Computed values

| Crystal | Symmetry | Method | Atomic volume [A^3/atom] | observed |
|---|---|---|---|---|
| ZnHf2N3I | #123 | PBEsol | 15 | - |
| Cs4Sb3P3 | #8 | PET-OMat-S (machine-learned potential) | 45 | - |
| Sn3Pb3Ge6Si8 | #6 | PET-MAD-S 1.6 (machine-learned potential) | 26 | - |
| ZnSn2O5 | Cmcm | rigid-ion Morse (force field) | 13 | - |
| Mo3WO12 | #229 | PBE | 14 | - |
| In5P4As | #160 | MACE-MPA-0 (machine-learned potential) | 27 | - |
| AlIn3N4 | #186 | PET-OMat-S (machine-learned potential) | 15 | - |
| CaSiO3 | #167 | PBE | 14 | CaSiO3 (P-1): volume = 12.18 Å³/atom (diffraction) |
| fcc La | Fm-3m | PBEsol | 34 | volume = 37.13 Å³/atom (diffraction) |
| TiSn3S4TeSe3 | Cm | r2SCAN | 26 | - |
| HfSi2N4 | #6 | PBEsol | 12 | - |
| Sr2Ca2SnGe | #31 | vdW-DF-C09 | 32 | - |